Calculations on V2Ta Laves phase (Fd-3m) with DFT (PBE) yield a V/N of 15 Å^3/atom. In experiments on it, the volume is 15.29 Å³/atom (diffraction).
Calculations on AlGaSc2O6 (R3) with SevenNet-l3i5 (machine-learned potential) yield a G_VRH of 85.18 GPa, a VRH Young's modulus of 222.1 GPa, a c11 of 333.1 GPa, a c12 of 151.5 GPa, a c13 of 115.8 GPa and a c33 of 277.2 GPa.
With DFT (PBE), we obtain for BC2N (Pmm2) ((100) in-plane biaxial strain of -2.25%) a low-frequency dielectric constant of 7.
Calculations on rock-salt ScS (Fm-3m) with DFT (PBE) yield a V/N of 18 Å^3/atom. In the lab, ScS (Fm-3m) shows a volume of 17.23 Å³/atom (diffraction).